Relaxed structures from a DFT study of interstitial Pt in PbZrO3 (Pbam)

They can include metastable forms and reference structures, such as a clean host or a free molecule. Learned potentials proposed many of the starting structures, and made any amorphous part.

A periodic cell (O96Pb32PtZr32, charge +5, atomic moments summing to 0.9 μB), relaxed in r2SCAN:
161
Lattice="0 11.8259 -8.2202 0 -11.8259 -8.2202 -11.8314 0 -8.2202" pbc="T T T"
O -8.843 0.017 -22.456
O -11.814 -0.01 -22.187
O -10.265 -1.751 -20.551
Pb -10.562 1.474 -20.556
O -10.201 4.034 -20.55
O -11.812 -0.007 -18.915
O -5.847 0.035 -18.865
O -11.817 5.928 -18.691
O -8.836 0.007 -18.641
Zr -10.444 -7.416 -18.479
Zr -7.421 1.496 -18.49
Zr -10.388 4.468 -18.504
Zr -10.241 -1.42 -18.441
O -6.096 -2.801 -18.272
O -11.67 -9.02 -18.187
O -9.032 -3.057 -18.181
O -11.659 2.815 -18.241
O -5.752 2.846 -18.17
O -8.704 3.068 -18.231
Pb -10.555 -10.303 -16.502
Pb -7.63 -7.47 -16.454
Pb -10.067 -4.389 -16.463
O -10.055 -7.044 -16.442
O -7.689 -4.797 -16.446
Pb -7.142 -1.487 -16.432
O -10.704 -1.163 -16.446
O -4.686 -1.168 -16.422
O -1.185 1.047 -16.437
O -7.093 1.107 -16.439
Pb -10.552 1.527 -16.382
Pb -4.713 1.548 -16.416
Pb -7.633 4.355 -16.427
O -10.056 4.783 -16.437
O -7.687 7.029 -16.435
Pb -10.067 7.436 -16.417
O -10.703 10.666 -16.434
O -9.084 -3.124 -14.659
O -11.663 2.801 -14.689
O -5.769 2.868 -14.688
O -2.829 3.039 -14.667
O -9.025 8.775 -14.706
O -11.652 -9.018 -14.634
O -8.695 -8.75 -14.64
O -3.161 -3.148 -14.645
O -6.129 -2.788 -14.581
O -8.687 3.089 -14.604
Zr -1.473 1.585 -14.465
Zr -7.419 -10.33 -14.392
Zr -10.389 -7.357 -14.378
Zr -4.501 -7.389 -14.377
Zr -7.356 -4.452 -14.389
O -0.107 -2.922 -14.39
Zr -10.294 -1.484 -14.374
Zr -4.4 -1.524 -14.384
Zr -7.43 1.442 -14.385
Zr -10.444 4.414 -14.402
Zr -4.511 4.461 -14.377
Zr -7.316 7.421 -14.409
Zr -10.238 10.405 -14.441
O -8.841 -0.031 -14.285
O -11.823 -5.903 -14.189
O -5.894 -5.878 -14.193
O -5.921 5.938 -14.242
O -8.865 -5.922 -13.986
O -2.959 -5.947 -13.974
O -2.822 -0.117 -14.029
O -11.774 0.033 -14.002
O -5.823 0.055 -14.033
O -2.925 5.872 -13.968
O -8.933 5.958 -13.986
Pb -4.751 -10.37 -12.332
O -7.183 -9.979 -12.33
O -4.366 -7.778 -12.33
Pb -7.68 -7.364 -12.338
Pb -1.731 -7.343 -12.335
Pb -4.258 -4.491 -12.319
Pb -10.057 -4.441 -12.328
O -1.663 -4.192 -12.33
O -7.553 -4.038 -12.331
Pt -0.09 -2.942 -12.333
O -4.586 -1.893 -12.331
O -10.433 -1.839 -12.33
Pb -7.081 -1.544 -12.321
Pb -1.488 -0.717 -12.332
Pb -10.653 1.399 -12.336
Pb -4.733 1.457 -12.331
O -1.371 1.655 -12.331
O -7.217 1.846 -12.33
O -10.234 4.099 -12.331
O -4.346 4.053 -12.331
Pb -7.693 4.309 -12.336
Pb -1.798 4.545 -12.332
Pb -9.848 7.128 -12.323
Pb -4.12 7.422 -12.329
O -7.624 7.772 -12.329
O -4.536 10 -12.329
Pb -7.07 10.375 -12.328
O -2.952 -5.953 -10.686
O -8.859 -5.926 -10.673
O -11.77 0.037 -10.658
O -2.921 5.868 -10.693
O -8.927 5.951 -10.672
O -2.819 -0.12 -10.632
O -5.82 0.056 -10.629
O -5.88 -5.866 -10.471
O -0.076 -5.993 -10.431
O -8.832 -0.04 -10.378
O -5.917 5.941 -10.419
Zr -1.532 -10.345 -10.293
Zr -4.5 -7.392 -10.285
Zr -7.357 -4.455 -10.271
O -0.112 -2.918 -10.276
Zr -10.296 -1.484 -10.287
Zr -4.399 -1.523 -10.276
Zr -7.43 1.443 -10.275
Zr -4.511 4.46 -10.285
Zr -1.413 7.394 -10.294
Zr -4.362 10.36 -10.273
Zr -1.514 -4.533 -10.199
Zr -1.472 1.586 -10.197
Zr -7.313 7.42 -10.25
O -6.139 -2.78 -10.089
O -8.696 3.08 -10.051
O -0.235 9.06 -10.069
O -2.803 -8.765 -10.01
O -3.174 -3.16 -10.028
O -9.089 -3.129 -10.004
O -5.774 2.871 -9.969
O -2.835 3.032 -9.994
O -3.177 8.673 -10.04
Pb -4.233 7.439 -8.268
Pb -1.284 10.405 -8.306
Pb -1.764 -7.413 -8.236
O -4.129 -6.984 -8.22
O -1.786 -4.805 -8.198
Pb -4.235 -4.388 -8.17
Pb -7.144 -1.489 -8.228
O -4.684 -1.174 -8.239
O -1.183 1.047 -8.224
O -7.095 1.105 -8.221
Pb -4.714 1.551 -8.248
Pb -1.764 4.414 -8.209
O -4.129 4.84 -8.221
O -1.784 7.016 -8.242
Pb -1.281 -1.427 -8.134
O -5.746 2.842 -6.489
O -3.175 -3.152 -6.397
O -6.094 -2.804 -6.385
O -0.233 -2.766 -6.367
O -2.797 3.066 -6.426
Zr -4.364 -1.467 -6.166
Zr -1.518 7.293 -6.24
Zr -1.414 -4.432 -6.146
O -2.821 -0.118 -6.081
Zr -1.533 1.481 -6.149
O -0.085 5.826 -6.008
O -5.85 0.032 -5.795
O -1.65 -4.064 -4.109
Pb -1.188 -1.467 -4.112
O -1.315 1.826 -4.111
O -2.819 -0.119 -2.139

A periodic cell (O48Pb16PtZr16, charge -4), relaxed in r2SCAN with forces of up to 0.14 eV/Å left:
81
Lattice="-5.9157 0 8.2202 5.9157 0 8.2202 0 11.8259 0" pbc="T T T"
O 0.103 2.931 1.846
O -0.176 8.978 1.876
Zr 1.432 4.476 2.015
Zr -1.418 7.406 2.01
Zr -1.514 1.48 2.112
O 0.006 5.939 2.237
O 0.004 0.007 2.311
O -2.155 1.588 4.103
Pb 0.928 1.758 4.115
O 1.678 4.108 4.112
Pb -1.853 4.501 4.107
Pb 1.754 7.412 4.109
O -1.68 7.8 4.109
O 1.09 9.724 4.103
Pb -1.28 10.226 4.087
O -2.951 5.902 5.703
O 2.994 5.877 5.844
O -0.021 11.803 5.938
O -0.005 5.924 5.978
Zr 1.59 10.445 6.03
Zr -1.51 1.486 6.091
Zr -4.405 10.367 6.144
Zr 4.363 1.44 6.165
Zr 1.437 4.485 6.205
Zr -1.422 7.4 6.2
O -0.152 8.944 6.34
O 0.126 2.924 6.413
O 2.772 8.734 6.355
O -2.923 11.804 6.376
O -2.794 3.092 6.472
O 3.123 3.087 6.498
O -3.126 8.726 6.465
O 2.954 0.001 6.787
Pb -1.289 10.512 8.099
O -1.125 1.238 8.193
O 4.805 1.215 8.248
Pb -4.594 1.333 8.191
Pb 1.284 1.379 8.244
Pb -1.716 4.274 8.237
Pb 4.181 4.316 8.217
O -4.178 4.829 8.205
O 1.742 4.832 8.237
O -1.761 7.042 8.218
O 4.176 7.059 8.216
Pb 1.649 7.681 8.17
O -4.776 10.531 8.235
O 1.181 10.473 8.2
Pb -4.233 7.628 8.261
Pb 4.606 10.502 8.308
O -2.95 11.796 9.608
O -2.805 3.072 9.954
O 3.105 3.076 9.954
O 2.777 8.707 9.995
O 0.126 2.889 10.061
O -3.155 8.732 10.072
O -0.089 8.877 10.064
O 3.015 11.768 10.07
Zr 1.397 4.441 10.245
Zr -1.435 7.374 10.249
Zr -1.584 1.407 10.295
Zr 1.508 10.365 10.297
Zr -4.325 10.454 10.4
O 0.05 0.027 10.487
O -0.006 5.906 10.486
O -2.93 5.876 10.597
O 2.974 5.895 10.727
Pb 1.218 1.587 12.328
O -1.159 2.026 12.331
O 1.66 4.024 12.328
Pb -1.776 4.463 12.325
Pb 1.828 7.413 12.319
O -1.698 7.732 12.325
Pb -0.979 10.165 12.324
O 2.059 10.174 12.334
Pt -2.861 0.234 12.373
O 0.058 0.031 14.147
O 0.001 5.912 14.177
Zr 1.402 4.444 14.416
Zr -1.431 7.378 14.404
O 0.137 2.889 14.592
O -0.092 8.9 14.565

A periodic cell (O96Pb32PtZr32, charge -4), relaxed in r2SCAN:
161
Lattice="0 11.8259 -8.2202 0 -11.8259 -8.2202 -11.8314 0 -8.2202" pbc="T T T"
Zr -10.321 -1.477 -22.562
O -11.777 0.039 -22.299
O -9.714 -1.746 -20.551
Pb -10.657 1.588 -20.564
O -10.221 4.072 -20.549
O -11.769 0.039 -18.804
O -5.845 0.09 -18.772
O -11.817 -5.905 -18.656
Zr -10.406 -7.38 -18.478
Zr -7.363 -4.423 -18.472
Zr -10.318 -1.472 -18.541
Zr -4.426 -1.447 -18.503
O -8.82 -0.046 -18.498
Zr -7.455 1.453 -18.471
Zr -10.434 4.461 -18.476
O -6.145 -2.803 -18.377
O -2.954 -0.008 -18.444
O -5.786 2.888 -18.305
O -8.713 3.091 -18.268
O -9.102 -3.146 -18.183
O -11.652 2.844 -18.232
O -10.626 -1.173 -16.458
Pb -4.661 1.421 -16.453
Pb -10.587 1.472 -16.488
Pb -7.632 4.325 -16.458
Pb -10.153 7.517 -16.462
Pb -10.597 -10.357 -16.382
Pb -7.626 -7.507 -16.423
O -10.078 -7.023 -16.44
O -7.687 -4.79 -16.44
Pb -10.148 -4.312 -16.423
O -4.832 -1.274 -16.424
O -7.14 1.185 -16.42
O -10.073 4.807 -16.44
O -7.683 7.032 -16.44
Pb -7.157 -1.443 -16.344
O -2.946 -0.034 -15.069
O -5.771 2.888 -14.67
O -8.679 3.136 -14.707
O -2.77 3.098 -14.655
O -9.101 8.683 -14.7
O -11.651 -8.985 -14.63
O -8.712 -8.735 -14.61
O -9.065 -3.096 -14.613
O -3.176 -3.091 -14.594
O -6.137 -2.821 -14.586
O -11.63 2.818 -14.538
Zr -10.434 -7.369 -14.404
Zr -4.495 -7.383 -14.391
Zr -7.34 -4.453 -14.406
Zr -10.311 -1.443 -14.41
O -8.897 0.016 -14.401
Zr -10.406 4.447 -14.402
Zr -4.503 4.491 -14.408
Zr -7.365 7.403 -14.41
O -8.822 11.781 -14.378
Zr -4.339 -1.376 -14.302
Zr -1.589 1.407 -14.342
Zr -7.447 1.49 -14.318
O -5.892 -5.884 -14.19
O -11.815 5.925 -14.227
O -5.955 5.921 -14.214
O -5.958 -0.014 -14.11
O -2.915 -5.96 -14.019
O -8.885 -5.912 -13.981
O -3.002 5.945 -14.018
O -8.881 5.914 -13.928
Pb -4.81 -10.355 -12.322
O -7.265 -10.055 -12.331
O -4.238 -7.766 -12.331
Pb -7.752 -7.396 -12.33
Pb -1.821 -7.36 -12.325
Pb -10.038 -4.403 -12.34
Pb -4.159 -4.433 -12.33
O -7.574 -4.062 -12.331
O -1.659 -4.097 -12.331
O -4.867 -2.052 -12.333
O -10.458 -1.765 -12.33
Pb -7.113 -1.62 -12.347
Pb -0.952 -1.646 -12.331
Pt -2.903 0.173 -12.291
Pb -10.481 1.56 -12.319
O -8.092 1.736 -12.333
Pb -5.005 1.745 -12.324
O -1.061 2.063 -12.327
O -10.159 4.022 -12.331
O -4.282 4.098 -12.328
Pb -7.732 4.489 -12.327
Pb -1.78 4.467 -12.334
Pb -10.038 7.399 -12.327
Pb -4.108 7.441 -12.345
O -7.634 7.819 -12.33
O -4.381 10.081 -12.329
Pb -7.322 10.272 -12.337
O -8.886 -5.911 -10.678
O -8.884 5.915 -10.732
O -2.918 -5.959 -10.646
O -3.009 5.954 -10.641
O -5.894 -5.886 -10.472
O -5.97 -0.024 -10.539
O -0.056 5.887 -10.453
Zr -4.35 -1.39 -10.36
O -5.963 5.914 -10.442
Zr -1.52 -10.362 -10.289
Zr -4.498 -7.383 -10.269
Zr -7.343 -4.452 -10.255
Zr -1.427 -4.451 -10.262
Zr -10.311 -1.446 -10.252
O -8.917 0.034 -10.267
Zr -1.565 1.43 -10.305
Zr -7.45 1.487 -10.344
Zr -4.498 4.497 -10.251
Zr -1.443 7.402 -10.268
O -3.178 -3.1 -10.069
O -6.126 -2.833 -10.067
O -11.623 2.811 -10.133
O -0.131 8.934 -10.109
O -2.804 -8.765 -9.959
O -9.054 -3.086 -10.036
O -0.156 -2.872 -9.999
O -5.765 2.886 -9.98
O -8.673 3.142 -9.959
O -2.767 3.106 -9.992
O -3.146 8.76 -9.986
O -2.941 -0.034 -9.625
Pb -4.19 -4.28 -8.253
Pb -7.15 -1.444 -8.323
Pb -1.314 10.457 -8.263
O -1.084 -10.611 -8.223
Pb -1.758 -7.495 -8.203
O -4.159 -7.012 -8.226
O -1.798 -4.768 -8.221
Pb -1.318 -1.361 -8.195
O -4.819 -1.285 -8.234
O -10.623 -1.167 -8.202
O -7.145 1.188 -8.242
O -1.077 1.195 -8.213
Pb -4.667 1.436 -8.217
Pb -1.754 4.347 -8.226
O -4.159 4.821 -8.212
O -1.801 7.054 -8.219
Pb -4.185 7.546 -8.188
O -2.81 3.053 -6.488
O -0.153 8.95 -6.456
O -3.16 -3.083 -6.437
O -5.789 2.892 -6.372
O -0.142 -2.881 -6.319
O -6.15 -2.798 -6.279
Zr -1.441 -4.424 -6.177
Zr -4.423 -1.443 -6.158
O -2.933 -0.025 -6.211
Zr -7.454 1.452 -6.191
Zr -1.426 7.376 -6.179
Zr -1.518 1.467 -6.148
O -0.05 -5.933 -5.981
O -0.057 -0.06 -5.857
O -5.841 0.092 -5.889
O -1.706 -4.063 -4.11
Pb -1.124 -1.453 -4.121
O -1.552 1.759 -4.11
O -0.072 -0.071 -2.356

A periodic cell (O48Pb16PtZr16, charge -3, atomic moments summing to 0.6 μB), relaxed in r2SCAN with forces of up to 0.17 eV/Å left:
81
Lattice="-5.9157 0 8.2202 5.9157 0 8.2202 0 11.8259 0" pbc="T T T"
O 0.109 2.917 1.843
O -0.196 8.999 1.887
Zr 1.422 4.49 2.022
Zr -1.423 7.416 2.031
O 0.018 5.96 2.216
O 0.015 0.036 2.391
O -1.911 1.647 4.107
Pb 0.981 1.758 4.107
O 1.702 4.17 4.109
Pb -1.854 4.483 4.102
Pb 1.748 7.453 4.111
O -1.681 7.788 4.108
O 1.074 9.747 4.105
Pb -1.228 10.268 4.105
O -2.924 5.879 5.723
O 0.008 0.027 5.84
O 3.023 5.851 5.908
O 0.027 5.965 6.003
Zr 1.567 10.449 6.059
Zr 4.377 1.438 6.169
Zr -1.536 1.474 6.151
Zr 1.425 4.49 6.196
Zr -1.423 7.411 6.184
Zr -4.384 10.372 6.192
O 2.739 8.715 6.316
O -0.195 8.994 6.325
O -2.898 11.774 6.339
O 0.109 2.921 6.393
O -3.169 8.694 6.432
O -2.828 3.057 6.507
O 3.095 3.053 6.483
O 2.987 11.78 6.771
O -1.093 1.167 8.2
O 4.831 1.159 8.241
Pb -4.621 1.418 8.221
Pb 1.277 1.432 8.217
Pb 4.164 4.344 8.176
O -4.172 4.838 8.207
O 1.742 4.839 8.233
O -1.775 7.083 8.215
O 4.146 7.09 8.22
Pb 1.701 7.567 8.153
Pb -1.301 10.449 8.166
O -4.808 10.547 8.246
O 1.126 10.532 8.187
Pb -1.745 4.324 8.266
Pb -4.204 7.552 8.285
Pb 4.607 10.442 8.257
O -2.938 11.774 9.638
O 3.089 3.058 9.932
O 0.113 2.901 10.008
O -2.817 3.053 9.969
O 2.75 8.694 10.007
O -3.171 8.724 10.115
O -0.148 8.953 10.114
O 3.019 11.767 10.102
Zr 1.53 10.369 10.243
Zr -1.559 1.415 10.283
Zr 4.378 1.472 10.282
Zr 1.405 4.429 10.256
Zr -1.426 7.363 10.25
Zr -4.35 10.452 10.372
O -2.907 5.861 10.532
O 0.021 5.926 10.452
O 0.079 0.043 10.554
O 2.987 5.88 10.711
Pb 1.2 1.482 12.322
O -1.091 2.048 12.332
O 1.657 4.028 12.329
Pb -1.774 4.465 12.319
Pb 1.828 7.416 12.329
O -1.699 7.659 12.328
Pb -1.003 10.08 12.327
O 1.791 10.164 12.33
Pt -2.798 0.245 12.357
O 0.091 0.053 14.095
O 0.037 5.942 14.208
Zr 1.409 4.433 14.403
Zr -1.425 7.362 14.404
O -0.161 8.972 14.525
O 0.109 2.914 14.655

A periodic cell (O96Pb32PtZr32, charge -3, atomic moments summing to 0.6 μB), relaxed in r2SCAN with forces of up to 0.14 eV/Å left:
161
Lattice="0 11.8259 -8.2202 0 -11.8259 -8.2202 -11.8314 0 -8.2202" pbc="T T T"
O -11.745 0.027 -22.271
Pb -10.644 1.471 -20.555
O -10.014 -1.777 -20.548
O -10.217 4.06 -20.547
O -5.865 0.038 -18.86
O -11.738 0.032 -18.825
O -11.799 -5.904 -18.64
Zr -10.4 -7.387 -18.484
Zr -10.266 -1.466 -18.488
O -8.779 -0.067 -18.535
Zr -7.431 1.464 -18.478
Zr -10.424 4.434 -18.486
O -6.151 -2.809 -18.336
O -5.758 2.848 -18.296
O -9.103 -3.174 -18.214
O -11.675 2.855 -18.174
O -8.714 3.068 -18.245
Pb -7.645 4.344 -16.453
Pb -10.12 7.455 -16.46
Pb -10.6 -10.33 -16.424
Pb -7.645 -7.481 -16.423
O -10.056 -7.013 -16.435
O -7.695 -4.8 -16.437
Pb -10.119 -4.37 -16.415
Pb -7.142 -1.489 -16.377
O -10.643 -1.196 -16.438
O -4.823 -1.244 -16.439
O -7.098 1.137 -16.438
Pb -4.652 1.435 -16.405
Pb -10.592 1.498 -16.445
O -10.054 4.815 -16.44
O -7.694 7.024 -16.439
O -10.644 10.633 -16.438
O -2.918 -0.075 -15.027
O -11.67 -8.978 -14.689
O -8.695 3.096 -14.718
O -2.777 3.063 -14.666
O -9.098 8.656 -14.665
O -8.707 -8.751 -14.626
O -9.062 -3.12 -14.61
O -3.167 -3.097 -14.572
O -6.111 -2.836 -14.619
O -11.627 2.819 -14.582
O -5.771 2.868 -14.636
Zr -10.426 -7.393 -14.389
Zr -4.489 -7.399 -14.389
Zr -7.331 -4.453 -14.393
Zr -10.317 -1.481 -14.398
O -8.897 -0.012 -14.381
Zr -1.553 1.408 -14.367
Zr -7.48 1.454 -14.363
Zr -10.398 4.441 -14.392
Zr -4.491 4.481 -14.408
Zr -7.351 7.382 -14.395
Zr -10.266 10.357 -14.388
Zr -4.349 -1.394 -14.293
O -8.786 11.765 -14.342
O -5.894 -5.908 -14.207
O -11.802 5.919 -14.237
O -5.92 5.925 -14.228
O -2.911 -5.974 -14.052
O -5.938 -0.006 -14.07
O -8.867 -5.932 -13.981
O -8.848 5.875 -13.957
O -2.961 5.912 -14.044
Pb -4.776 -10.367 -12.328
O -7.253 -10.033 -12.329
O -4.228 -7.75 -12.328
Pb -7.735 -7.39 -12.332
Pb -1.804 -7.361 -12.33
Pb -10.034 -4.431 -12.329
Pb -4.162 -4.446 -12.325
O -1.677 -4.158 -12.328
O -7.549 -4.074 -12.327
O -4.861 -2.078 -12.329
O -10.434 -1.796 -12.328
Pb -1.002 -1.723 -12.33
Pb -7.116 -1.576 -12.329
Pt -2.833 0.233 -12.305
Pb -10.558 1.485 -12.327
O -7.855 1.728 -12.328
Pb -4.973 1.769 -12.327
O -1.047 2.041 -12.325
O -10.16 4.026 -12.328
O -4.234 4.125 -12.327
Pb -7.732 4.458 -12.329
Pb -1.765 4.454 -12.334
Pb -10.014 7.435 -12.324
Pb -4.114 7.41 -12.329
O -7.6 7.777 -12.328
O -4.518 9.998 -12.328
Pb -7.174 10.321 -12.324
O -8.864 -5.934 -10.674
O -8.847 5.873 -10.697
O -2.909 -5.977 -10.605
O -5.943 -0.008 -10.584
O -2.96 5.912 -10.613
O -5.89 -5.904 -10.448
Zr -4.354 -1.398 -10.366
O -5.919 5.925 -10.427
O -0.009 5.906 -10.44
Zr -4.49 -7.4 -10.267
Zr -7.332 -4.454 -10.261
Zr -1.42 -4.472 -10.258
Zr -10.317 -1.482 -10.258
O -8.899 -0.012 -10.276
Zr -1.538 1.424 -10.278
Zr -7.483 1.454 -10.293
Zr -7.352 7.381 -10.26
Zr -1.43 7.384 -10.268
Zr -4.408 10.355 -10.274
Zr -4.488 4.482 -10.247
O -0.168 8.97 -10.152
O -3.173 -3.103 -10.087
O -0.18 -2.837 -10.076
O -11.632 2.821 -10.075
O -2.789 -8.781 -9.965
O -9.063 -3.121 -10.045
O -6.115 -2.835 -10.037
O -5.77 2.866 -10.021
O -2.778 3.064 -9.977
O -3.167 8.721 -10.013
O -8.697 3.096 -9.937
O -2.91 -0.078 -9.651
Pb -4.179 -4.314 -8.259
Pb -7.14 -1.487 -8.281
Pb -4.654 1.442 -8.257
O -1.079 -10.683 -8.244
Pb -1.75 -7.491 -8.207
O -4.157 -7.035 -8.222
O -1.774 -4.742 -8.22
Pb -1.31 -1.416 -8.239
O -4.817 -1.245 -8.219
O -7.097 1.139 -8.218
O -1.076 1.138 -8.188
Pb -1.748 4.346 -8.224
O -4.158 4.794 -8.212
O -1.776 7.084 -8.215
Pb -4.179 7.513 -8.177
Pb -1.311 10.407 -8.203
O -2.785 3.047 -6.469
O -3.166 -3.105 -6.422
O -5.752 2.843 -6.364
O -0.174 8.984 -6.364
O -0.167 -2.856 -6.282
O -6.146 -2.81 -6.32
Zr -1.43 -4.441 -6.169
Zr -4.406 -1.468 -6.163
Zr -7.431 1.463 -6.179
Zr -1.419 7.356 -6.177
O -2.932 -0.035 -6.118
Zr -1.514 1.451 -6.145
O -0.012 -5.923 -5.992
O -5.867 0.036 -5.796
O -0.001 -0.023 -5.787
O -1.703 -4.098 -4.108
Pb -1.121 -1.508 -4.109
O -1.408 1.813 -4.107
O -0.004 -0.024 -2.424
O -2.936 -0.035 -2.094
Zr -1.515 1.45 -2.068

A periodic cell (O48Pb16PtZr16, charge -1, atomic moments summing to 0.8 μB), relaxed in r2SCAN with forces of up to 0.13 eV/Å left:
81
Lattice="-5.9157 0 8.2202 5.9157 0 8.2202 0 11.8259 0" pbc="T T T"
O 0.13 2.887 1.837
O -0.239 9.033 1.818
Zr 1.424 4.489 2.031
Zr -1.434 7.414 2.043
Zr 1.492 10.38 2.128
O 0.034 5.98 2.189
O 0.017 0.048 2.432
O -1.667 1.748 4.109
Pb 0.969 1.738 4.1
O 1.684 4.198 4.108
Pb -1.837 4.482 4.101
Pb 1.749 7.414 4.114
O -1.656 7.784 4.107
O 1.034 9.739 4.103
Pb -1.241 10.332 4.11
O -2.912 5.875 5.742
O 0.013 0.045 5.791
O 3.034 5.845 5.895
O 0.045 5.988 6.025
Zr 1.494 10.383 6.079
Zr -1.559 1.47 6.18
Zr 1.425 4.486 6.185
Zr -1.432 7.413 6.173
Zr -4.38 10.373 6.215
O -2.887 11.752 6.229
O 2.711 8.69 6.284
O 0.126 2.89 6.386
O -3.193 8.687 6.394
O -0.242 9.036 6.387
O 3.021 11.743 6.446
O 3.099 3.046 6.455
O -2.834 3.053 6.501
O -1.127 1.125 8.213
O 4.796 1.12 8.231
Pb 1.248 1.488 8.174
Pb 4.162 4.378 8.183
O 1.766 4.846 8.224
O -4.144 4.851 8.214
O -1.795 7.095 8.213
O 4.119 7.096 8.221
Pb 1.71 7.486 8.167
Pb -1.286 10.393 8.226
Pb 4.629 10.385 8.206
O 1.135 10.586 8.18
Pb -4.654 1.478 8.271
Pb -1.751 4.366 8.255
Pb -4.204 7.483 8.267
O -4.79 10.589 8.251
O 0.133 2.902 9.934
O 3.087 3.058 9.942
O -2.814 3.046 9.989
O 2.728 8.69 10.037
O -2.907 11.742 9.977
O -3.197 8.697 10.145
O -0.205 9.018 10.14
Zr -1.433 7.353 10.245
Zr 1.539 10.37 10.214
O 3.025 11.755 10.212
Zr -1.483 1.487 10.277
Zr 4.355 1.47 10.257
Zr 1.421 4.439 10.264
O 0.04 5.946 10.414
O -2.891 5.854 10.544
O 0.11 0.079 10.568
O 2.997 5.878 10.692
Pb 1.215 1.411 12.322
O -1.06 2.056 12.332
O 1.644 4.047 12.33
Pb -1.771 4.516 12.323
Pb 1.828 7.391 12.332
O -1.636 7.627 12.328
Pb -0.974 10.017 12.321
O 1.488 10.101 12.326
Pt -2.783 0.207 12.368
O 0.118 0.089 14.086
O 0.053 5.959 14.245
Zr -1.464 1.507 14.399
Zr 1.427 4.442 14.395
Zr -1.431 7.353 14.408
O -0.213 9.027 14.51
O 0.128 2.917 14.736
